1. MgNiO₂ (space group Fd-3m): r²SCAN net moment 0.50 μB/atom
2. K4NbSb3O12 (space group R-3m): r²SCAN net moment 0.00 μB/atom
3. Ac2CdO2S2 (space group P-4m2): r²SCAN net moment 0.00 μB/atom
4. MgZn2-type ScFe₂: PBE net moment 0.89 μB/atom; vs observed: net moment 0.967 μB/atom (at 4.2 K, by magnetometry)
5. MgInBr3 (space group Pm-3m): r2SCAN+rVV10 net moment 0.00 μB/atom
6. BaLaTe₄ (space group P4/nbm): PBE net moment 0.00 μB/atom
7. CaNi₂Si (space group Pmmn): PBE net moment 0.00 μB/atom
8. stannite Cu₂ZnGeTe₄: r2SCAN+rVV10 net moment 0.00 μB/atom